DFT results

Q: What does optB86b-vdW give for ottemannite Sn2S3 [Pnma]?
A: The V/N is 23.5 A^3/atom.
In the lab, it shows a volume of 23.28 Å³/atom (diffraction).

Q: What does PET-OMATPES (a learned potential that was trained on r2SCAN), at its own relaxed structure and not DFT's give for GdPt [Pnma]?
A: The V/N is 22.6 A^3/atom.
Measurements on it find a volume of 22.25 Å³/atom (diffraction).

Task: estimate the SCAN result for monoclinic InSb2S4Cl [C2/m, #12].
Answer: unit-cell parameter a 20.121 Å, unit-cell parameter b 3.862 Å, unit-cell parameter c 11.632 Å and angle β between lattice vectors a and c 118.70 degrees
As measured, InSb2S4Cl (C2/m) has a = 19.877, b = 3.852, c = 11.484 Å (293 K, X-ray diffraction, on the paper's own axes).

Task: estimate the revTPSS result for C15 TaCo2 [Fd-3m, #227].
Answer: magnetization M 0.22 μB per atom

Q: What does PBE0 give for Ba4Au3Ge20 [Pm-3n]?
A: The unit-cell parameter a is 10.839 Å.
Measurements on it find a = 10.797 Å (clathrate type I, 298 K).

Q: What does DFT-HSE06 give for scheelite SrWO4?
A: The unit-cell parameter c is 12.000 Å.
Experiment gives it a = 5.4, c = 11.91 Å (scheelite type).

Task: estimate the DFT-PBEsol result for W10O29 [P2/m].
Answer: unit-cell parameter a 12.071 Å, unit-cell parameter b 3.782 Å, unit-cell parameter c 23.650 Å and angle β between lattice vectors a and c 94.43 degrees
Measurements on it find a = 12.08, b = 3.782, c = 23.62 Å (polycrystal, powder X-ray diffraction, on the paper's own axes).

Q: What does rVV10 give for L21 Co2TiAl?
A: The site-resolved spin magnetic moment of Co is 0.62 μ_B.
In the lab, it shows an ordered moment of 0.35 μB (for Co).

Task: estimate the DFT (LDA) result for marcasite-type RuSb2 [Pnnm].
Answer: ΔHf -0.26 eV atom⁻¹
In the lab, RuSb2 (Pnnm) shows a formation enthalpy of -50.4 kJ/mol (give or take 0.016, by direct synthesis calorimetry).

Task: estimate the DFT-PBEsol result for LiClO4 [Pnma].
Answer: V/N 12.0 A^3/atom
In experiments on it, the volume is 12.05 Å³/atom (diffraction).

Q: What does r2SCAN0 give for orthorhombic BaHo2ZnO5 [Pnma, #62]?
A: The unit-cell parameter a is 12.215 Å, the unit-cell parameter b is 5.656 Å and the unit-cell parameter c is 7.001 Å.
In the lab, it shows a = 12.348, b = 5.715, c = 7.074 Å (diffraction, on the paper's own axes).

Task: estimate the RPBE result for monoclinic NbSe3 [P2_1/m, #11] (remark: it relaxed far from the starting structure).
Answer: unit-cell parameter a 12.447 Å, unit-cell parameter b 3.538 Å, unit-cell parameter c 16.878 Å and angle β between lattice vectors a and c 115.40 degrees

Q: What does DFT-PBE give for monoclinic La2Ti2O7?
A: The unit-cell parameter a is 7.787 Å, the unit-cell parameter b is 5.608 Å, the unit-cell parameter c is 13.254 Å and the angle β between lattice vectors a and c is 98.50 degrees.
Measurements on it find a = 7.81, b = 5.55, c = 13.02 Å (X-ray diffraction, on the paper's own axes).

Task: estimate the DFT (LDA) result for Zr2Ga [I4/mcm].
Answer: ΔHf -0.51 eV atom⁻¹
Measurements on it find a formation enthalpy of -160 kJ/mol (give or take 0.022, by direct synthesis calorimetry).

Q: What does CAM-B3LYP give for double perovskite Ba2MgWO6 [Fm-3m, #225] (geometry optimized with r2SCAN)?
A: The calculated Eg^dir is 7.54 eV.

Q: What does revTPSS, Reuss's bound, as under hydrostatic pressure give for tetragonal PbBrF [P4/nmm, #129]?
A: The incompressibility is 41 GPa.

Task: estimate the r2SCAN+D3 result for Fe3Si [Fm-3m].
Answer: unit-cell parameter a 5.593 Å
In experiments on it, a = 5.65 Å (D0_3, powder XRD).

Q: What does AM05 give for EuIrGe3 [I4mm]?
A: The V/N is 19.2 A^3/atom.

Q: What does DFT-r2SCAN give for MgAl2O4 spinel [Fd-3m]?
A: The V/N is 9.4 A^3/atom.
As measured, MgAl2O4 (Fd-3m) has a volume of 9.87 Å³/atom (diffraction).

Q: What does revPBE+D3 give for zinc-blende GaAs [F-43m, #216]?
A: The unit-cell parameter a is 5.650 Å.
Experiment gives GaAs (F-43m) a = 5.654 Å (zinc blende, 300 K).

Q: What does QSGW give for antifluorite Mg2Ge [Fm-3m, #225] (geometry optimized with r2SCAN)?
A: The calculated energy band gap is 0.87 eV.
As measured, it has a band gap of 0.57 eV (0 K, indirect).

Task: estimate the HSE06+D3 result for CTGS (Ca3Ga3TaSi2O14).
Answer: optical dielectric constant 3.15

Q: What does DFT-PBEsol give for FeB-type LaSi?
A: The ΔHf is -0.77 eV atom⁻¹.
Experiment gives it a formation enthalpy of -130 kJ/mol (298 K).

Q: What does RPBE give for 2H-AlN?
A: The unit-cell parameter a is 3.149 Å and the unit-cell parameter c is 5.050 Å.
Measurements on it find a = 3.112, c = 4.982 Å (300 K).

Task: estimate the DFT-r2SCAN result for BaH2 [Pnma].
Answer: V/N 18.5 A^3/atom
Experiment gives it a volume of 18.54 Å³/atom (diffraction).

Q: What does PBE0 give for monoclinic BaIn2O4 [P2_1/c, #14]?
A: The calculated energy band gap is 3.50 eV.
Experimentally, it has a band gap of 2.8 eV (monoclinic, powder, diffuse reflectance).

Task: estimate the optB86b-vdW result for LaAu [Pnma].
Answer: unit-cell parameter a 7.531 Å, unit-cell parameter b 4.854 Å and unit-cell parameter c 5.918 Å
Experiment gives LaAu (Pnma) a = 7.605 Å (single crystal, 295 K, single-crystal X-ray diffraction, on the paper's own axes).

Task: estimate the revPBE+D3 result for hübnerite (MnWO4) (remark: D3 may have made this false).
Answer: incompressibility 125 GPa
Experiment gives MnWO4 (P2/c) a bulk modulus of 131 GPa (single crystal, high-pressure single-crystal diffraction of Macavei and Schulz).

Task: estimate the G₀W₀@HSE06 result for monoclinic K2Sn2S5 [C2/c, #15] (cell and ions relaxed in r2SCAN+rVV10).
Answer: calculated Eg^dir 3.19 eV

Task: estimate the B3LYP result for orthorhombic NaMgF3 [Pnma, #62].
Answer: elastic stiffness constant C33 126 GPa, elastic stiffness constant C44 40.8 GPa and elastic stiffness constant C66 44.8 GPa

Task: estimate the DFT-PBE result for V2GeC MAX phase (remark: the same as without the splitting, since it is a metal in PBE).
Answer: highest Γ-point phonon frequency including LO-TO splitting 673 cm⁻¹

Task: estimate the r2SCAN0 result for cubic YB6 [Pm-3m, #221].
Answer: elastic stiffness constant C33 497 GPa, elastic stiffness constant C44 33.4 GPa and elastic stiffness constant C66 33.4 GPa